DFT results

* PtAu4Ag (space group Cmmm), neutral Ag vacancy defect (Vac_{Ag}), 36-atom simulation cell: DFT-PBEsol density of states within about 0.4 eV of the Fermi energy 0.337 states/eV per atom
* Cd2SnSiO6 (space group R3), neutral O vacancy defect (Vac_{O}) (next to 1 Si), 40-atom simulation cell, with respect to the elemental phases: DFT-HSE06 formation enthalpy 3.94 eV
* tetragonal perovskite KNbO3, Ge dopant on a Nb site (Ge_{Nb}), 1-in-8 replacement: DFT-PBEsol (remark: doubtful) net μ_spin per cell 0.119 μB, highest spin moment of any atom 0.021 μB
* delta-WN (space group P-6m2), Y dopant on a W site (Y_{W}), 1-in-18 replacement: DFT-HSE06 (remark: doubtful: the cells may differ in a second way, such as a distortion that only some of them made, so their differences needn't come from the stated change) substitution energy -3.64 eV
* Mo2Se3Te (space group R3m), neutral Mo vacancy defect (Vac_{Mo}) (next to 6 Se), 24-atom simulation cell, with respect to the elemental phases: N12 (remark: doubtful: it includes the strain energy of another functional's geometry) formation enthalpy 5.52 eV
* LaInO (space group P4/nmm), neutral H interstitial (H_{i}), 24-atom simulation cell: AM05 density of states within about 0.4 eV of the Fermi energy 0.391 states/eV per atom
* SrLa2HfO6 (space group R3), neutral La vacancy defect (Vac_{La}) (site 1 of 2), 40-atom simulation cell, with respect to the elemental phases: PET-OMat-S (machine-learned potential) formation enthalpy 11.46 eV
* BaSnO3 (space group C2/c), (001) facet, 11.0 Å thick: BLYP ionization energy 4.04 eV [measured: BaSnO3 (Pm-3m): ionisation energy = 7.01 eV]
* CuAg3P4Se4 (space group Pm): DFT-r2SCAN crystallographic density D_x 5.241 g/cc, avg. NN distance r_NN 2.280 Å, lattice parameter a 5.852 Å, b-axis lattice constant 3.667 Å, c lattice constant 12.21 Å, conventional-cell β 91.56 deg
* Ca2MnRe3O16 (space group Cm): GAM calculated band-gap energy 2.16 eV
* Hf2PdNi3Al2 (space group P3m1), (11-20) facet, 8.2 Å thick: DFT-HSE06 vacuum work function 4.38 eV
* PdTeI (space group P42/mmc), Co dopant on a Pd site (Co_{Pd}), 1-in-8 replacement: DFT-r2SCAN substitution energy 0.26 eV
* D024 ZrPd3: rev-vdW-DF2 (remark: doubtful: it includes the strain energy of another functional's geometry) heat of formation -0.85 eV per atom [measured: formation enthalpy = -337.6 kJ/mol (powder, direct synthesis calorimetry)]
* anti-ReO3 Cu3N, Mg dopant on a Cu site (Mg_{Cu}), 1-in-24 replacement: PET-OMat-S (machine-learned potential) substitution energy -0.69 eV
* Pb4SnSeTe4 (space group R-3m): PET-OMat-S (machine-learned potential) stiffness matrix element C44 32.48 GPa, Hill-averaged Poisson ratio 0.287, polycrystalline longitudinal sound velocity 2.913 km s⁻¹, transverse elastic wave velocity in the polycrystal 1.593 km s⁻¹, Debye temperature (elastic) 163.5 K
* B19 TiAu, (100) facet, 18.4 Å thick: AM05 density of states within about 0.2 eV of the Fermi energy 1.245 states/eV per atom, spin polarization around the Fermi energy 2.28 %, highest spin moment of any atom 1.058 μB